We ran PBEsol on orthorhombic ordered AlP0.5As0.5 [Pmn21, No. 31] and found that its V/N is 21.7 Å3/atom.

We ran LDA on rhombohedral BaPb3 [R-3m, No. 166] (-1% uniaxial strain along [0001]) and found that its V/N is 31.2 Å3/atom.

When RhCoCuNi [Pmm2] (Pmm2 order with 100% unlike pairs) is calculated with SevenNet-0 (machine-learned potential), the V/N is 12.1 Å3/atom.

When TlAsGe2N4 [I-4] (at 2 GPa) is calculated with MACE-MPA-0 (machine-learned potential), the V/N is 14.1 Å3/atom.

We ran SCAN on tetragonal TiTaNbCo9 [P4mm, No. 99] (+3% biaxial strain in the (110) plane) and found that its V/N is 11.9 Å3/atom.

When beta-tin nitride (-0.75% uniaxial strain along [11-20]) is calculated with PBE, the V/N is 17.1 Å3/atom.

When tetragonal CaGa2 [I41/amd, No. 141] is calculated with PET-MAD-S 1.6 (machine-learned potential), the V/N is 22.5 Å3/atom.

We ran PBEsol on monoclinic In4GaP4As [Cm, No. 8] (-2% biaxial strain in the (001) plane) and found that its V/N is 24.3 Å3/atom.

When rhombohedral Ag2TaSbO6 [R-3, No. 148] is calculated with AM05, the V/N is 12.1 Å3/atom.

When TaNbVN3 [Pm] (+2.4% biaxial strain in the (100) plane) is calculated with r2SCAN, the V/N is 10.5 Å3/atom.

When alpha-AuO2F6 (at 4 GPa) is calculated with rev-vdW-DF2, the V/N is 11.5 Å3/atom. Measurements on AuO2F6 (P-1) at ambient pressure find a volume of 13.27 Å³/atom (diffraction).

We ran r2SCAN on willemite-II silicon nitride [I-43d, No. 220] (at 16 GPa) and found that its V/N is 9.1 Å3/atom. When Si3N4 (P63/m) at ambient pressure is measured, the volume is 10.40 Å³/atom (295 K, diffraction).

We ran PBEsol on rock-salt CaSe [Fm-3m] and found that its V/N is 25.2 Å3/atom.

When orthorhombic HfZr2SnO8 [C222, No. 21] is calculated with PBE, the V/N is 14.6 Å3/atom.

We ran PET-OMat-S (machine-learned potential) on trigonal GaB2Sb3 [P3m1, No. 156] and found that its V/N is 21.8 Å3/atom.

When VC [P-6m2] (+1% biaxial strain in the (0001) plane) is calculated with r2SCAN, the V/N is 9.4 Å3/atom. Measurements on unstrained VC (Fm-3m) find a volume of 9.14 Å³/atom (diffraction).